Calculated properties

At the DFT (PBEsol) level, bcc Co shows a DOS near E_F (about ±0.2 eV) of 1.480 states/eV per atom, an average v_F of 3.205 10⁵ m/s, a spin polarization near the Fermi level of -80.81 % and a largest atomic spin magnetic moment of 1.830 μB. In the lab, Co (Im-3m) shows an ordered moment of 1.7 μB (film, for Co).